Computed values

- rhombohedral BiFeSe3 in R3m: PBEsol formation energy -0.1 eV per atom
- TaTe2, sheet: LDA work function 5.2 eV
- rhombohedral Li4In2GaAs in R-3m, +0.8% strain applied along the [11-20] axis: PBEsol lattice constant a 4.584 Å, lattice constant c 22.65 Å, density 4.829 g/cm³, mean distance to the nearest neighbour 2.729 Å, shortest distance from As to its first shell of neighbours 2.664 Å, longest distance from As to its first shell of neighbours 2.785 Å
- orthorhombic Li2CrO4 in Cmcm: PBEsol formation energy -2.0 eV per atom; vs expt.: Li2CrO4 (R-3): formation enthalpy = -1389 kJ/mol (298.15 K, National Bureau of Standards evaluation of thermochemical measurements)
- tetragonal ordered Zr0.75Hf0.25O2 in P-4m2: PBEsol volume 11 Å³ per atom
- rutile-type IrO2, -3% strain applied along the [001] axis: PBEsol volume 10 Å³ per atom; vs expt.: unstrained IrO2 (P42/mnm): volume = 10.68 Å³/atom (diffraction)
- tetragonal Ba3Mg2Bi3 in P-4m2, at p = 4.5 GPa: PBE lattice constant a 4.823 Å, lattice constant c 11.52 Å, density 6.740 g/cm³, mean distance to the nearest neighbour 3.384 Å, shortest distance from Ba to its first shell of neighbours 3.300 Å, longest distance from Ba to its first shell of neighbours 3.556 Å
- CeLaTe6, sheet, +0.5% biaxial strain in its plane: PET-OMat-S (machine-learned potential) energy relative to the unstrained cell 0.680 meV/atom, mean in-plane stress, positive in tension 0.883 N/m
- cubic perovskite BaGeO3 in Pm-3m: MACE-MPA-0 (machine-learned potential) volume 13 Å³ per atom
- tetragonal Ga2PC2 in I4/mmm, in the unit cell of Ga2BC2: PBE density of states within about 0.2 eV of the Fermi level 0.263 states/eV per atom
- W4GaS8 in F-43m, +0.75% biaxial strain in the (001) plane: GFN1-xTB (tight binding) energy relative to the unstrained cell -1.799 meV/atom, mean in-plane stress, positive in tension 0.505 GPa
- cubic Te in Pm-3m, under biaxial strain of -1% in the (001) plane: PBE density of states within about 0.2 eV of the Fermi level 0.562 states/eV per atom, mean Fermi velocity 15.59 10⁵ m/s, energy relative to the unstrained cell 2.431 meV/atom, mean in-plane stress, positive in tension -1.262 GPa